matlockite-type BaFI (P4/nmm) by PBEsol+D3(BJ) -> calculated largest energy gap near the Fermi level 3.963 eV, calculated occupied-unoccupied gap 3.963 eV
K2Cu3Se4O12 (P-1) by DFT (r2SCAN) -> calculated largest energy gap near the Fermi level 2.086 eV, calculated occupied-unoccupied gap 0.963 eV
CuAsO4 (C2/c) by SCAN+rVV10 -> calculated largest energy gap near the Fermi level 1.306 eV, calculated occupied-unoccupied gap 1.306 eV
SrScCuTe3 (No. 11) by HSE03 -> calculated largest energy gap near the Fermi level 0.767 eV, calculated occupied-unoccupied gap 0.767 eV
In4Ga3PAs6 (P1) by hybrid DFT (HSE06) -> calculated largest energy gap near the Fermi level 0.792 eV, calculated occupied-unoccupied gap 0.792 eV
BeAl2SiN4 (No. 121), point defect Pb_{Al}, 1 in 16 by OFR2 -> calculated largest energy gap near the Fermi level 2.689 eV, calculated occupied-unoccupied gap 0.363 eV
zinc-blende GaAs (No. 216), point defect In_{Ga}, 1 in 27 by DSH -> calculated largest energy gap near the Fermi level 1.607 eV, calculated occupied-unoccupied gap 1.607 eV [experimental value: undoped GaAs (zincblende, F-43m): band gap = 1.4 eV]
GaBP2 (No. 115), neutral point defect Kr_{i}, 32-atom cell by DFT (r2SCAN) -> calculated largest energy gap near the Fermi level 0.529 eV, calculated occupied-unoccupied gap 0.529 eV
HfZrS2Te2, neutral point defect Hf_{Te} (next to 1 Hf and 2 Zr) in a sheet, 36-atom cell by HISS (remark: doubtful) -> calculated largest energy gap near the Fermi level 0.461 eV
Cd7ZnSeTe7 (No. 8), point defect Sb_{Te} (site 3 of 7), 1 in 21 by mBEEF (remark: doubtful: the moment doesn't fit the electron count, so bands are partly filled on this k-mesh) -> calculated largest energy gap near the Fermi level 0.533 eV, calculated occupied-unoccupied gap 0.000 eV
Ti2Ru3Sb2 (R3m), Pb substituting for Sb (11-fold site), 1 in 14 by DFT (r2SCAN) -> calculated largest energy gap near the Fermi level 0.501 eV, calculated occupied-unoccupied gap 0.000 eV
InGaS3 (No. 169), neutral point defect V_{S} (site 1 of 3), 30-atom cell by RS-DDH -> calculated largest energy gap near the Fermi level 2.932 eV, calculated occupied-unoccupied gap 2.932 eV [experimental value: undoped InGaS3 (P61): band gap = 2.73 eV (imaging spectroscopic ellipsometry)]
Mg2Cd2STe3 (No. 1), point defect As_{Te} (next to 3 Cd and 1 Mg), 1 in 12 by hybrid DFT (HSE06) -> calculated largest energy gap near the Fermi level 1.789 eV, calculated occupied-unoccupied gap 0.000 eV
GdTaO4 (P2/c), C substituting for O (4-fold site), 1 in 16 by HSEsol -> calculated largest energy gap near the Fermi level 3.274 eV, calculated occupied-unoccupied gap 3.274 eV, total magnetization of the cell 28 μB, maximum site-projected spin moment 6.940 μB
IrIn2BiO8 (No. 65), neutral point defect V_{O} (next to 1 Bi, 1 In and 1 Ir), 24-atom cell by hybrid DFT (HSE06) (remark: not the ground state; doubtful) -> calculated largest energy gap near the Fermi level 1.129 eV
Cd5SSe4 (I-4), neutral Se interstitial, 30-atom cell by DFT-PBEsol -> calculated largest energy gap near the Fermi level 0.368 eV, calculated occupied-unoccupied gap 0.368 eV
Si7CGe6 (No. 146), point defect B_{Si} (site 3 of 3), 1 in 14 by AM05 -> calculated largest energy gap near the Fermi level 0.458 eV, calculated occupied-unoccupied gap 0.000 eV
K2PbZrTe4 (No. 10), neutral point defect Pb_{Te} (next to 3 K, 1 Pb and 2 Zr), 32-atom cell by DD-r2SCANH -> calculated largest energy gap near the Fermi level 0.993 eV, calculated occupied-unoccupied gap 0.993 eV
CsInVCl6 (No. 149) by r2SCANh (remark: not the ground state) -> calculated largest energy gap near the Fermi level 2.465 eV, calculated occupied-unoccupied gap 2.465 eV, maximum site-projected spin moment 2.608 μB
Y4AlSiNO8 (No. 14), point defect S_{N}, 1 in 4 by hybrid DFT (HSE06) -> calculated largest energy gap near the Fermi level 3.141 eV, calculated occupied-unoccupied gap 1.566 eV, total magnetization of the cell 1 μB, maximum site-projected spin moment 0.060 μB [experimental value: undoped Y4AlSiNO8 (P21/c): band gap = 4.56 eV (powder, 295 K, diffuse reflectance)]
MnIn2GeO6 (R3), Cu substituting for Mn, 1 in 4 by hybrid DFT (HSE06) (remark: doubtful) -> calculated largest energy gap near the Fermi level 1.089 eV
Ga2Al4AsSb5 (No. 25), point defect Pb_{Ga}, 1 in 8 by hybrid DFT (HSE06) -> calculated largest energy gap near the Fermi level 0.685 eV, calculated occupied-unoccupied gap 0.000 eV
Ba3HfSn2O9 (No. 164) by evGW0@r2SCAN -> calculated largest energy gap near the Fermi level 4.777 eV, calculated occupied-unoccupied gap 4.777 eV
cubic BAs (F-43m), Mn substituting for B, 1 in 27 by hybrid DFT (HSE06) -> calculated largest energy gap near the Fermi level 0.800 eV, calculated occupied-unoccupied gap 0.000 eV, total magnetization of the cell 3.998 μB, maximum site-projected spin moment 3.885 μB [experimental value: undoped BAs (zincblende, F-43m): band gap = 1.83 eV (single crystal, UV-Vis transmission)]
perovskite LaInO3, point defect Ca_{La}, 1 in 8 by HISS -> calculated largest energy gap near the Fermi level 4.966 eV, calculated occupied-unoccupied gap 0.000 eV, maximum site-projected spin moment 0.102 μB
La2Sn2O7 pyrochlore, point defect Hf_{Sn}, 1 in 8 by r2SCAN+D3(BJ)-ATM -> calculated largest energy gap near the Fermi level 3.697 eV, calculated occupied-unoccupied gap 3.697 eV [experimental value: undoped La2Sn2O7 (pyrochlore, Fd-3m): band gap = 4.3 eV]
In4Ga2AlP7 (R3m), neutral Al-on-Ga antisite (site 1 of 2), 42-atom cell by hybrid DFT (HSE06) -> calculated largest energy gap near the Fermi level 1.669 eV, calculated occupied-unoccupied gap 1.669 eV
Cd3Hg2S4Te (No. 44), neutral point defect V_{Hg} (next to 4 S), 30-atom cell by DFT (LDA) -> calculated largest energy gap near the Fermi level 0.440 eV, calculated occupied-unoccupied gap 0.000 eV
Ga8Te4SeS3 (No. 6) by HSE06+D3(BJ) -> calculated largest energy gap near the Fermi level 1.357 eV, calculated occupied-unoccupied gap 1.357 eV
MgSnSb (P1), neutral Sn vacancy (site 2 of 2), 24-atom cell by hybrid DFT (HSE06) -> calculated largest energy gap near the Fermi level 0.266 eV, calculated occupied-unoccupied gap 0.266 eV
NaLiBa2H6 (P4/mmm), Ca substituting for Na, 1 in 4 by DFT (LDA) -> calculated largest energy gap near the Fermi level 1.762 eV, calculated occupied-unoccupied gap 0.000 eV
hexagonal LiO (P63/mmc), Ta substituting for Li (site 2 of 2), 1 in 16 by r2SCANh (remark: doubtful: the moment doesn't fit the electron count, so bands are partly filled on this k-mesh) -> calculated largest energy gap near the Fermi level 3.917 eV, calculated occupied-unoccupied gap 0.000 eV, total magnetization of the cell 1 μB, maximum site-projected spin moment 0.427 μB [experimental value: undoped LiO (P63/mmc): optical gap = 3.0 eV (powder, 295 K, UV/Vis diffuse reflectance)]